Simulation summary

formula	space group	case	theory	remark	result	measured
rubidium strontium zinc sulfide Rb$_2$SrZn$_2$S$_4$	C2/m, monoclinic	using the Cs$_2$SrZn$_2$S$_4$ cell parameters	GGA-PBEsol	-	calculated minimum direct band gap 2.067 eV	-
NaNCO	Cmcm, orthorhombic	-	evGW0@r2SCAN	-	calculated minimum direct band gap 8.823 eV	-
sulvanite Cu$_3$NbS$_4$	-	-	GW (G₀W₀@HSE06)	-	calculated minimum direct band gap 3.302 eV	-
niobium oxide Nb$_2$O$_5$	P$\bar{1}$, triclinic	-	GW (G₀W₀@HSE06)	-	calculated minimum direct band gap 4.973 eV	Nb2O5 (orthorhombic, Pbam): band gap = 3.5 eV
Ca2TiSnO6	Fm-3m	on the lattice of Pb2TiSnO6	r²SCAN	-	calculated minimum direct band gap 3.432 eV	-
Mg$_2$AlSbN$_4$	Pmn2$_1$, orthorhombic	-	HSE	-	calculated minimum direct band gap 3.153 eV; harmonic mean of the directional hole effective masses 1.322 m₀	-
zinc lead sulfide Zn$_3$Pb$_5$S$_8$	Pm, monoclinic	-	mBJ	-	calculated minimum direct band gap 2.183 eV	-
cadmium mercury magnesium telluride CdHg$_3$MgTe$_5$	R3m, rhombohedral	at p = 6 GPa	r²SCAN	-	calculated minimum direct band gap 0.413 eV	-
1T-SnSe$_2$	P$\bar{3}$m1, trigonal	biaxially strained by -0.75% in the (10$\bar{1}$0) plane	N12-SX	-	calculated minimum direct band gap 1.913 eV; harmonic mean of the directional hole effective masses 0.415 m₀	unstrained SnSe2 (P-3m1): smallest direct gap = 1.62 eV (optical measurement)
Mg8SeTe7	Fmm2	-	HSE	-	calculated minimum direct band gap 3.146 eV; harmonic mean of the directional hole effective masses 0.727 m₀	-
GaBr2I	P63/mmc	-	GGA-PBEsol	doubtful: it relaxed to a cell whose proportions differ from the given one's by over 8%	calculated minimum direct band gap 1.006 eV	-
zinc yttrium oxide Zn$_3$Y$_2$O$_6$	R3m, rhombohedral	-	r²SCAN	-	calculated minimum direct band gap 1.948 eV	-
CSe$_2$	Pnma, orthorhombic	-	HSE	-	calculated minimum direct band gap 2.919 eV	-
anti-Ruddlesden–Popper Ca$_4$Bi$_2$O	-	biaxially strained by +4.5% in the (100) plane	SOGGA11-X	-	calculated minimum direct band gap 2.535 eV	-
Ba2SeH2	I4/mmm	+0.8% uniaxial strain along [100]	ωB97X	-	calculated minimum direct band gap 7.614 eV	-
InAl$_4$As$_4$Sb	I$\bar{4}$m2, tetragonal	-	GGA-PBEsol	-	calculated minimum direct band gap 0.837 eV	-
ordered Sr$_{0.5}$Ca$_{0.5}$F$_2$	P4/mmm, tetragonal	-	r2SCAN+D4	-	calculated minimum direct band gap 7.546 eV	-
HfSn2SSe5	P3m1	-0.75% uniaxial strain along [1-100]	vdW-DF	-	calculated minimum direct band gap 1.120 eV	-
potassium thallium gold iodide KTlAu$_2$I$_4$	I222, orthorhombic	-	HSE	-	calculated minimum direct band gap 3.533 eV	-
strontium lead fluoride SrPbF$_6$	R$\bar{3}$, rhombohedral	-	DSH	-	calculated minimum direct band gap 7.842 eV	-
C6HCl2N3O6	C2	at 1.5 GPa	HSE06+D3	-	calculated minimum direct band gap 3.849 eV	-
delafossite CuInO$_2$	-	shear strain of +3.38% between the [0001] and [11$\bar{2}$0] directions	B3PW91	-	calculated minimum direct band gap 2.904 eV	-
HfZrO$_2$Se$_2$	Pmm2, orthorhombic	at p = 6 GPa	rSCAN	-	calculated minimum direct band gap 1.095 eV	-
TlMgSbBr$_6$	P312, trigonal	at p = 0.5 GPa	DD-RSH-CAM	-	calculated minimum direct band gap 4.146 eV	-